Simulation summary

Formula  Symmetry  Case  Theory  Remark  Result  experimental value
Mg2TaN3  C2/c  +1.5% uniaxial strain along [010], other dimensions held  HSE  -  computed lowest direct bandgap 3.466 eV; mh* (harmonic average over directions) 0.593 m₀; energy relative to the unstrained structure 1.656 meV/atom; uniaxial stress (+ tensile, − compressive) 3.080 GPa  -
C6H3F5O3Se  P-1  at a pressure of 1.5 GPa  r2SCAN+rVV10  -  computed bandgap 3.62 eV  -
Al2BaO6Zr  R32  -  HSE  -  computed lowest direct bandgap 4.657 eV  -
PtS8TiZr2  P2/m  [010] axis strained uniaxially by +1.2%  SevenNet-l3i5+D3(BJ) (machine-learned potential)  -  atomic volume 19.7 A^3/atom  -
Rb2NiF5  P4/mmm  no spin  OFR2  -  density of states within about 0.4 eV of the Fermi energy 0.190 states/eV per atom  -
TaNbS4  P2/m  -  r2SCAN+D3(BJ)  -  average nearest-neighbor distance at the 6-coordinate Ta site 2.461 Å  -
CrMo2N5W2  P3m1  -  r²SCAN  -  density of states within about 0.4 eV of the Fermi energy 0.653 states/eV per atom  -
LuHfNi2Ga4  Amm2  -  HSE  doubtful: it includes the strain energy of another functional's geometry  formation enthalpy -0.66 eV/atom  -
W3MoO12  Pmmm  +0.8% biaxial strain in the (010) plane  GGA-PBEsol  doubtful  mh* (harmonic average over directions) 1.703 m₀  -
Co5Ga2Mn  I4/mmm  -  GGA-PBEsol  -  formation enthalpy -0.13 eV/atom  -
CoMn4Ni4Pt  P4/m  -  GGA-PBEsol  not the ground state  atomic volume 11.6 A^3/atom  -
PbCl2-type stannous chloride  -  -  r2SCAN+rVV10  -  density 3.922 g/cm³; average distance from each atom to its closest neighbor 2.682 Å; lattice parameter along the a axis 7.994 Å; cell length b 4.063 Å; c lattice constant 9.885 Å; mean first-shell distance at the Cl site 2.710 Å  density = 3.95 g/cm³ (orthorhombic, 298 K), a = 7.793, b = 4.43, c = 9.207 Å (diffraction, on the paper's own axes)
bcc vanadium  -  biaxial ε∥ = +2%, (111) plane  MACE-MPA-0 (machine-learned potential)  -  energy relative to the unstrained structure 0.818 meV/atom; mean in-plane normal stress in the tension-positive convention 0.449 GPa  -
Bi3S4  R-3m  -  r2SCAN+D3(BJ)  -  computed bandgap 0.00 eV  -
Fe4Ga2Ni  R-3m  biaxial ε∥ = +1.5%, (0001) plane  GGA-PBEsol  -  density of states within about 0.2 eV of the Fermi energy 0.514 states/eV per atom; electron spin polarization in an energy window around EF 3.71 %; maximum spin magnetic moment on a single atom 2.197 Bohr magnetons; mean in-plane normal stress in the tension-positive convention 6.114 GPa  -
Pd2Sb  Cmc2_1  -  MACE-MPA-0 (machine-learned potential)  -  formation enthalpy -0.46 eV/atom  -
Al2GaPt6Zn3  Cmmm  -  PET-OMat-S (machine-learned potential)  -  formation enthalpy -0.71 eV/atom  -
Sn3MgO4  Amm2  -  HSE  -  computed bandgap 1.43 eV  -
HfS8Si3  C2/m  -  SevenNet-l3i5 (machine-learned potential)  without LO-TO splitting  maximum zone-center phonon frequency (no LO-TO splitting) 490 cm^-1  -
strontium superoxide  C2/c  -  LAK  -  reflectance R at λ = 589 nm 88.19 %; optical constant n at 589 nm 0.040; imaginary refractive index (589 nm) 0.516; optical constant n at 193 nm 1.583; imaginary refractive index (193 nm) 0.272  -
CSnY2  P6_3/mmc  -  r2SCAN+SOC  -  atomic volume 22.5 A^3/atom  -
AlFeH6Na  P312  biaxial ε∥ = +0.75%, (0001) plane  TASK  -  electron effective mass 1.13 m₀  -
triiron silicide  Fm-3m  [111] axis strained uniaxially by -4.5%  HSE  doubtful  atomic volume 11.8 A^3/atom  unstrained Fe3Si (Fm-3m): volume = 11.24 Å³/atom (diffraction)
Br5Cs2Li2Na  P1  [100] axis strained by +3%, remaining dimensions unchanged  HSE12  -  computed lowest direct bandgap 5.737 eV  -
CdInGaGeN4  I-4  -3% uniaxial strain along [100], other dimensions held  HSE  -  computed lowest direct bandgap 1.973 eV; mh* (harmonic average over directions) 0.418 m₀; energy relative to the unstrained structure 9.355 meV/atom; uniaxial stress (+ tensile, − compressive) -7.444 GPa  -
Al5Co2Ni2Ru  P4mm  -  GGA-PBEsol  -  lattice parameter along the a axis 2.911 Å; c lattice constant 14.02 Å; density 6.584 g/cm³; average distance from each atom to its closest neighbor 2.480 Å; distance from ruthenium to the closest atom in its first coordination shell 2.516 Å; longest Ru bond length in the first coordination shell 2.535 Å  -
Ba2CoO6P  Fm-3m  -  r²SCAN  -  atomic volume 11.7 A^3/atom  -
Al4Ga4S4SeTe3  P3m1  [11-20] axis strained by -4.5%, remaining dimensions unchanged  GLLB-SC  -  computed lowest direct bandgap 0.913 eV  -
C2Si3  I-4m2  -  OFR2  -  density of states within about 0.2 eV of the Fermi energy 0.417 states/eV per atom  -
Ni3Pd3Pt2  R3m  -  GGA-PBEsol  -  lattice parameter along the a axis 2.690 Å; c lattice constant 51.12 Å; density 13.78 g/cm³; average distance from each atom to its closest neighbor 2.595 Å; distance from platinum to the closest atom in its first coordination shell 2.582 Å; longest Pt bond length in the first coordination shell 2.802 Å  -
C6H6N2OSe2  P2_1  -  LDA  doubtful  mh* (harmonic average over directions) 2.071 m₀  -
Au4HfScSi2  Amm2  biaxial ε∥ = -2.4%, (001) plane  r2SCAN-L  -  density of states within about 0.2 eV of the Fermi energy 0.263 states/eV per atom  -